First-principles data

Stillinger-Weber (force field) run on ordered CdS0.2Te0.8 (No. 160) finished: volume per atom = 32.0 Å^3/atom
DFT-PBEsol run on AgWK2Br6 (No. 225) finished: volume per atom = 29.5 Å^3/atom
PET-OMat-S (machine-learned potential) run on Zn2TlNaBr6 (No. 25), under 5 GPa finished: volume per atom = 26.0 Å^3/atom
MACE-MPA-0 (machine-learned potential) run on NbV (Cmmm), +2.4% biaxial strain in the (010) plane finished: volume per atom = 16.2 Å^3/atom
PET-MAD-S 1.6 (machine-learned potential) run on SnAg3P7 (No. 11), +1% isotropic strain within the (001) plane finished: volume per atom = 20.5 Å^3/atom; vs measured: unstrained SnAg3P7 (P21/m): volume 19.82 Å³/atom (diffraction)
DFT-PBEsol run on ordered Sn0.5Si2.5N4 (No. 6) finished: volume per atom = 11.4 Å^3/atom
DFT-PBEsol run on LiPtF6 (R-3) finished: volume per atom = 12.2 Å^3/atom
DFT-PBE run on Ge (germanium) (No. 206) finished: volume per atom = 22.2 Å^3/atom; vs measured: Ge (Fd-3m): volume 22.63 Å³/atom (diffraction)